First-principles data

Formula & Symmetry & System & observed & Method & Remark & Highest optical phonon frequency at Γ [1/cm] \\
\hline
SrPdZn$_4$ & P-6m2 & - & - & r²SCAN & without LO-TO splitting & 203 \\
GdScO3 & Pnma & -3% uniaxial strain along [001] & unstrained GdScO3 (Pnma): highest zone-centre phonon 669 cm⁻¹ (single crystal, polarized Raman scattering at room temperature) & HISS & without LO-TO splitting & 698 \\
1T-hafnium ditelluride & - & under 0.5 GPa pressure & - & rev-vdW-DF2 & without LO-TO splitting & 182 \\
rhombohedral SrCaZrPbO₆ & R3 & +0.8% uniaxial strain along [1-100] & - & r²SCAN & without LO-TO splitting & 707 \\
Sc$_2$SbBi & P6$_3$/mmc & (0001) in-plane biaxial strain of +1.5% & - & r²SCAN & without LO-TO splitting & 251 \\
Li$_2$PbGeSe$_4$ & I-42m & - & - & PET-OMat-S (machine-learned potential) & without LO-TO splitting & 342 \\
Pd10ZnIn & C2/m & - & - & MACE-MPA-0 (machine-learned potential) & without LO-TO splitting & 201 \\
L21 TaCo$_2$Al & - & (001) in-plane biaxial strain of -2.25% & - & optB88-vdW & without LO-TO splitting & 322 \\
CV$_2$ & P-3m1 & under +1.8% shear between [0001] and [1-100] & - & MACE-MPA-0 (machine-learned potential) & without LO-TO splitting & 560 \\
AgGaTe2 & I-42d & -2.25% uniaxial strain along [110], other dimensions held & - & r²SCAN & without LO-TO splitting & 207 \\
In$_5$P$_3$As$_2$ & Imm2 & - & - & PBEsol & without LO-TO splitting & 327 \\
Co$_4$Al$_3$Ge & P4/mmm & (001) in-plane biaxial strain of -3% & - & r²SCAN & doubtful; without LO-TO splitting & 392 \\